First-principles data

Crystal	Symmetry	Method	Minimum vertical QP gap in eigenvalue-only self-consistent GW with fixed W (evGW0) [eV]	experiment
tetragonal potassium tetrahydroaluminate	I4₁/a, #88	evGW0 from PBE	8.26	-
cubic dipotassium sodium aluminum hexafluoride	Fm3̄m, #225	evGW0 from PBE	12.78	-
monoclinic PdSeS	P2₁, #4	evGW0 from PBE	1.28	PdSeS (alloy, Pbca): band gap = 0.65 eV
orthorhombic dicesium disulfide	Immm, #71	evGW0 from PBE	4.25	-
orthorhombic Cs₂AgAlC₆	Imm2, #44	evGW0 from PBE	5.68	-
hexagonal tripotassium phosphide	P6₃/mmc, #194	evGW0 from r2SCAN	1.20	-
gamma-anhydrous calcium sulfate	P6₂22, #180	evGW0 from r2SCAN	9.79	-